First-principles data

Rh2VSn in I4/mmm was studied in r²SCAN+rVV10, where its lattice constant a equals 4.098 Å and its lattice constant c equals 7.178 Å. As measured, it has a = 4.062, c = 7.291 Å (diffraction).
ZrCl4 in P2/c was studied in PBE+D3, where its formation energy equals -1.9 eV/atom. In experiments on ZrCl4 (P2/c), the formation enthalpy is -980 kJ/mol, or -2.03 eV/atom (monoclinic).
Within rev-vdW-DF2, titanium tin carbide MAX phase is found to have a formation energy of -0.8 eV/atom.
Within QSGW with the vertex, monoclinic Rb5Li6B11O22 in C2 (based on the r2SCAN crystal structure) is found to have a calculated least direct gap of 9.43 eV.